Simulation summary

Zn2TlY3 (P-3m1); DFT (PBEsol); bulk modulus: 67 GPa
Cd3Se2Te (P-3m1); PET-OMAD-S (machine-learned potential); bulk modulus: 62 GPa
L12 zirconium trialuminide (Pm-3m); PET-OMAD-S (machine-learned potential); bulk modulus: 95 GPa
ordered Sc0.5In0.5N (R-3m), shear strain of +1.8% between the [0001] and [1-100] directions; DFT (PBEsol); bulk modulus: 196 GPa
AlB2-type vanadium diboride (P6/mmm); DFT (PBEsol); bulk modulus: 300 GPa [experimental value: bulk modulus 262 GPa (high-pressure X-ray diffraction)]
antifluorite Mg2Ge (Fm-3m); DFT (PBEsol); bulk modulus: 53 GPa [experimental value: bulk modulus 54.6 GPa (Voigt average from measured stiffnesses)]
Li2YB2C (I4/mmm); DFT (PBEsol); bulk modulus: 82 GPa
HfTa3C4 (P4/mmm); r2SCAN meta-GGA; bulk modulus: 315 GPa
WMo3 (P2/m); EAM (force field); bulk modulus: 289 GPa
B2NP (Cm); DFT-LDA; bulk modulus: 196 GPa
ZnSiN2 (zinc silicon nitride) (R3m), (11-20) biaxial strain, ε = +4.5%; DFT (PBEsol); bulk modulus: 115 GPa
BaSr3F8 (Pm-3m); PET-OMAD-S (machine-learned potential); bulk modulus: 67 GPa
AlGa2BN4 (P-42m), (001) biaxial strain, ε = +0.75%; DFT (PBEsol); bulk modulus: 220 GPa
HfPdSi (F-43m); DFT-LDA; bulk modulus: 169 GPa
ordered Zn0.25Cd0.75Te (P-43m); DFT (PBEsol); bulk modulus: 44 GPa
Al4P3As (R3m); DFT (PBE); bulk modulus: 78 GPa
ordered CuI0.75Br0.25 (P-43m); GFN1-xTB (tight binding); bulk modulus: 53 GPa
ScRbS2 (R-3m); DFT (PBEsol); bulk modulus: 52 GPa
hcp Re (P63/mmc), at 4 GPa; DFT (PBEsol); bulk modulus: 419 GPa [experimental value: Re (P63/mmc) at ambient pressure: bulk modulus 372 GPa (300 K)]
OsO2 (osmium dioxide) (P42/mnm); DFT (PBEsol); bulk modulus: 314 GPa
SnAuLi2 (F-43m), at p = 8 GPa; PET-OMAD-S (machine-learned potential); bulk modulus: 101 GPa
InCu2Hf (Fm-3m); PET-OMAD-S (machine-learned potential); bulk modulus: 126 GPa
Al2PN (R3m); PET-OMAD-S (machine-learned potential); bulk modulus: 115 GPa
ordered HgSe0.5Te0.5 (P-4m2); DFT (PBEsol); bulk modulus: 46 GPa
ordered ZnTe0.5S0.5 (P-4m2); PET-OMAD-S (machine-learned potential); bulk modulus: 60 GPa
HAlO2 (Pmn21); DFT (PBEsol); bulk modulus: 179 GPa [experimental value: bulk modulus 162.9 GPa (single crystal, Brillouin scattering)]
clausthalite (lead selenide); DFT (PBEsol); bulk modulus: 54 GPa [experimental value: bulk modulus 47.7 GPa (cubic, from single-crystal elastic constants)]
cubic Laves phase Au2Na; DFT (PBEsol); bulk modulus: 88 GPa
α-tantalum, at p = 8 GPa; DFT (PBEsol); bulk modulus: 237 GPa [experimental value: Ta (bcc, Im-3m) at ambient pressure: bulk modulus 192 GPa (single crystal, 300 K, adiabatic)]
rock-salt TiC (Fm-3m); optB88-vdW; bulk modulus: 254 GPa [experimental value: bulk modulus 242 GPa (cubic, polycrystal, 293 K)]
K2S (Fm-3m), at 6 GPa; DFT (PBEsol); bulk modulus: 45 GPa
SiGe (P-3m1); DFT (PBEsol); bulk modulus: 81 GPa